Calculated properties

Ru5Pt2Ni [R-3m] | MACE-MPA-0 (machine-learned potential) | volume 14.4 Å³/atom
half-Heusler TbPtBi | PET-OMat-S (machine-learned potential) | volume 25.8 Å³/atom
Ca5Au4Mg [P4/mmm] | SevenNet-0 (machine-learned potential) | volume 25.7 Å³/atom
Ge6S5 [C2/m] | PET-OMat-S (machine-learned potential) | volume 20.5 Å³/atom
MnPd3Ag4 [Immm], ferromagnetic (110) sheets with alternating magnetization | DFT (PBEsol) | volume 15.5 Å³/atom
ordered PbSn0.5Si0.5P2 [I-4] | r²SCAN+rVV10 | volume 24.4 Å³/atom
Pd6CdSb [P4/mmm] | N12 | volume 15.8 Å³/atom
U2Ni2In [P4/mbm], (001) plane strained biaxially by +0.8% | DFT-LDA | volume 17.7 Å³/atom
Ti3Ta2AlC2 [P3m1] | DFT (r2SCAN) | volume 14.3 Å³/atom
InTe [C2/m] | PET-MAD-S 1.6+D3(BJ) (machine-learned potential) | volume 35.0 Å³/atom; vs experiment: InTe (Fm-3m): volume 29.22 Å³/atom (diffraction)
C2I4O2Pt2 [C2/c] | rev-vdW-DF2 | volume 28.7 Å³/atom
V3W5 [Im-3m], [111] axis strained uniaxially by -1.2% | MACE-MPA-0 (machine-learned potential) | volume 15.1 Å³/atom
C10H2CuF12O4 [P-1] | r²SCAN+D3(BJ)-ATM | volume 11.7 Å³/atom; vs experiment: volume 12.02 Å³/atom (100 K, diffraction)
In5CN4 [I4/m] | PET-OMAD-S (machine-learned potential) | volume 12.8 Å³/atom
H4Hg2N2BrCl [Pmm2], (001) plane strained biaxially by -2.4% | PET-OMAD-S (machine-learned potential) | volume 15.1 Å³/atom
Ge4Sb2S7 [R-3m], [1-100] axis strained uniaxially by -2% | r²SCAN+rVV10 | volume 21.1 Å³/atom